With PBEsol, we obtain for Na2LiMnH6 in P-3m1 a D_calc of 1.704 g/cm³, an avg. NN distance r_NN of 1.834 Å, a lattice constant a of 5.110 Å, a c-axis length of 4.909 Å and an average distance from the Na site to its 18 nearest neighbors of 2.894 Å.

With HSE06, we obtain for Cs₃AlF₆ in No. 225 a D_calc of 4.414 g/cm³, an avg. NN distance r_NN of 2.229 Å, a lattice constant a of 9.330 Å and an average distance from the Al site to its 6 nearest neighbors of 1.826 Å. In the lab, Cs3AlF6 (Fm-3m) shows a = 9.323 Å (diffraction).

With r2SCAN, we obtain for V₂WO₈ in No. 1 (P1-ordered, unlike-pair fraction 75%) a D_calc of 4.910 g/cm³, an avg. NN distance r_NN of 1.723 Å, a lattice constant a of 5.370 Å, a unit cell dimension b of 5.390 Å and a c-axis length of 9.871 Å.

With r2SCAN, we obtain for NbTi2O6 in P-31m a D_calc of 4.918 g/cm³, an avg. NN distance r_NN of 1.987 Å, a lattice constant a of 4.997 Å, a c-axis length of 4.444 Å and an average distance from the Ti site to its 6 nearest neighbors of 1.983 Å.

Calculations on BaFe₂Si in No. 194 with PBEsol yield a D_calc of 5.810 g/cm³, a lattice constant a of 4.029 Å and an average distance from the Fe site to its 6 nearest neighbors of 2.336 Å.

With HSE06, we obtain for ordered Ba₀.₂₅Sr₀.₇₅O in No. 221 a D_calc of 5.286 g/cm³, an avg. NN distance r_NN of 2.632 Å, a lattice constant a of 5.264 Å and an average distance from the Ba site to its 6 nearest neighbors of 2.632 Å.

With PBEsol, we obtain for CrPt₄Ag₃ in No. 139 a D_calc of 15.74 g/cm³, an avg. NN distance r_NN of 2.733 Å, a lattice constant a of 3.925 Å, a c-axis length of 15.83 Å and an average distance from the Ag site to its 12 nearest neighbors of 2.799 Å.

Calculations on HfPt₆Ag in No. 65 (Cmmm site ordering) with r2SCAN yield a D_calc of 19.04 g/cm³, an avg. NN distance r_NN of 2.791 Å, a lattice constant a of 5.647 Å, a unit cell dimension b of 16.91 Å and a c-axis length of 7.981 Å.

With PBEsol, we obtain for CoLi₇ in No. 225 (remark: not the ground state) a D_calc of 1.403 g/cm³, an avg. NN distance r_NN of 2.823 Å, a lattice constant a of 7.984 Å and an average distance from the Li site to its 12 nearest neighbors of 2.823 Å.

With r2SCAN+D3(BJ), we obtain for HfSnPtTe₆ in No. 156 a D_calc of 7.899 g/cm³, an avg. NN distance r_NN of 2.840 Å, a lattice constant a of 4.050 Å, a c-axis length of 18.62 Å and an average distance from the Te site to its 3 nearest neighbors of 2.842 Å.

With r2SCAN, we obtain for CaNi2AlSi in I-4m2 a D_calc of 4.492 g/cm³, an avg. NN distance r_NN of 2.499 Å, a lattice constant a of 3.958 Å, a c-axis length of 10.03 Å and an average distance from the Si site to its 4 nearest neighbors of 2.360 Å.

Calculations on La4Ag2PbGa in R-3m with r2SCAN yield a D_calc of 7.556 g/cm³, an avg. NN distance r_NN of 3.252 Å, a lattice constant a of 5.458 Å, a c-axis length of 26.79 Å and an average distance from the Pb site to its 14 nearest neighbors of 3.596 Å.

Calculations on NpN in No. 194 with PBEsol yield a D_calc of 14.88 g/cm³, an avg. NN distance r_NN of 2.411 Å, a lattice constant a of 3.430 Å, a c-axis length of 5.502 Å and a shortest interatomic distance involving Np of 2.411 Å. When NpN (cubic, Fm-3m) is measured, the density is 14.19 g/cm³.

Calculations on Nb₂SnSe₆ in No. 12 with r2SCAN+rVV10 yield a D_calc of 5.961 g/cm³, an avg. NN distance r_NN of 2.622 Å, a lattice constant a of 16.54 Å, a unit cell dimension b of 3.590 Å, a c-axis length of 7.567 Å and an interaxial angle β in the conventional cell of 105.2 °.

Calculations on Zr₄HfSiN₂ in No. 187 with r2SCAN yield a D_calc of 7.467 g/cm³, an avg. NN distance r_NN of 2.462 Å, a lattice constant a of 3.250 Å, a c-axis length of 14.58 Å and an average distance from the Zr site to its 3 nearest neighbors of 2.279 Å.

Calculations on Ga₇Bi₂ in No. 162 with r2SCAN yield a D_calc of 7.590 g/cm³, an avg. NN distance r_NN of 2.901 Å, a lattice constant a of 5.649 Å, a c-axis length of 7.174 Å and an average distance from the Ga site to its 12 nearest neighbors of 3.136 Å.